First-principles data

compound & symmetry & system & lab value & functional & remark & result \\
\hline
TaMo$_{7}$ & C2/m, monoclinic & - & - & TPSS & - & average DOS within approximately ±0.2 eV of the Fermi level 0.540 states/eV per atom \\
K$_{2}$CuBiBr$_{6}$ & Fm$\bar{3}$m, cubic & - & - & r2SCAN+D3(BJ) & - & theoretical energy gap 0.9 eV \\
Fe2CoNi & P4/mmm & - & - & r2SCAN+rVV10 & - & electronic density of states at the Fermi level N(E$_{F}$) 0.911 states/eV per atom; average electron speed at the Fermi level 3.584 10⁵ m/s; spin polarization near the Fermi level -71.00 %; maximum atom-resolved spin moment 2.848 μB \\
fluorite-type PtIn$_{2}$ & - & +2% biaxial strain in the (001) plane, other dimensions held & - & DFT-PBEsol & - & average DOS within approximately ±0.2 eV of the Fermi level 0.398 states/eV per atom; average electron speed at the Fermi level 10.94 10⁵ m/s; half-trace of the in-plane stress tensor (compression negative) 4.204 GPa \\
KAuF4 & I4/mcm & - & volume = 17.01 Å³/atom (diffraction) & PET-MAD-S 1.6 (machine-learned potential) & - & volume per atom 17 Å³ per atom \\
L12 Ag$_{3}$In & - & +3% uniaxial strain along [001] & - & MACE-MPA-0 (machine-learned potential) & - & lowest optical phonon frequency at Γ (imaginary shown as negative) 75.44 cm-1 \\
YInAlN$_{3}$ & P3m1, trigonal & - & - & DFT-PBE & - & effective mass of electrons 0.43 mₑ \\
TiW$_{2}$NbC$_{4}$ & Pmm2, orthorhombic & at 5 GPa & - & DFT-r2SCAN & - & unit-cell parameter a 2.955 Å; lattice parameter b 5.610 Å; c 5.148 Å; ρ 10.83 g/cc; average distance from each atom to its closest neighbor 2.179 Å \\
Ir$_{2}$PtNiSi$_{4}$ & Pm, monoclinic & -1.6% biaxial strain in the (100) plane & - & BLYP & - & average DOS within approximately ±0.2 eV of the Fermi level 0.260 states/eV per atom \\
caesium magnesium bromide & P6$_{3}$/mmc, hexagonal & - & - & DFT-r2SCAN & - & volume per atom 33 Å³ per atom \\
MgSnO2 & P21/m & -1% uniaxial strain along [010] & - & DFT-PBEsol & - & unit-cell parameter a 4.985 Å; lattice parameter b 3.473 Å; c 7.477 Å; ρ 4.605 g/cc; average distance from each atom to its closest neighbor 2.037 Å; minimum distance from Mg to its nearest neighbors 1.995 Å \\
berlinite-type gallium(III) phosphate & - & - & - & DFT-PBE & - & effective mass of electrons 0.52 mₑ \\
MgZn$_{6}$O$_{7}$ & C2/m, monoclinic & - & - & rigid-ion Morse (force field) & - & B$_{0}$ 187 GPa \\
As$_{4}$P$_{3}$Cl$_{3}$ & Pc, monoclinic & +2.25% biaxial strain in the (001) plane & - & HSE06@PBE & - & theoretical energy gap 1.2 eV \\
zinc monoselenide & - & +3% biaxial strain in the (001) plane & unstrained ZnSe (zinc blende, F-43m): highest zone-centre phonon = 205 cm⁻¹ (powder, 300 K, Raman scattering) & Stillinger-Weber (force field) & without LO-TO splitting & highest optical phonon frequency at Γ 333 cm-1 \\
As$_{2}$Sr$_{2}$CaCu$_{2}$O$_{8}$ & I4/mmm, tetragonal & - & - & PBE+D3(BJ) & - & ρ 5.123 g/cc; average distance from each atom to its closest neighbor 2.051 Å; unit-cell parameter a 3.714 Å; c 29.15 Å; first-shell ⟨d⟩ at the As site 1.730 Å \\
Ta$_{3}$CN$_{2}$ & Amm2, orthorhombic & +1.6% uniaxial strain along [100] & - & PET-OMat-S (machine-learned potential) & - & volume per atom 12 Å³ per atom \\
PdRu3SiGe3 & Pm & - & - & DFT-PBEsol & - & average DOS within approximately ±0.2 eV of the Fermi level 0.464 states/eV per atom \\
ZrWMo2N4 & P2/m & at 3 GPa & - & rSCAN & - & theoretical energy gap 0.0 eV \\
TaSnSe$_{4}$ & P2/m, monoclinic & - & - & SevenNet-l3i5 (machine-learned potential) & doubtful: it includes the strain energy of another functional's geometry & formation energy from the elements -0.5 eV per atom \\
Pb$_{3}$Hg$_{2}$ZnTe$_{6}$ & P3m1, trigonal & on the lattice of Cd3Hg2ZnTe6 & - & DFT-PBE & doubtful & average DOS within approximately ±0.4 eV of the Fermi level 0.131 states/eV per atom \\
antiperovskite Fe3RhN & Pm-3m & -1% biaxial strain in the (001) plane & - & DFT-PBEsol & - & volume per atom 11 Å³ per atom \\
Pb$_{2}$SnTiO$_{6}$ & P4mm, tetragonal & - & - & PBE0 & - & theoretical direct gap E$_{g}$,dir 4.057 eV \\
ZrNb$_{4}$CrN$_{6}$ & P3m1, trigonal & - & - & DFT-PBEsol & - & volume per atom 10 Å³ per atom \\